Simulation summary

Experimentally, unstrained Na2MoO4 (Fd-3m) has a volume of 13.50 Å³/atom (298 K, diffraction). At the PBEsol level, spinel sodium molybdate (-0.5% uniaxial strain parallel to [001]) shows an atomic volume of 13.4 Å^3/atom.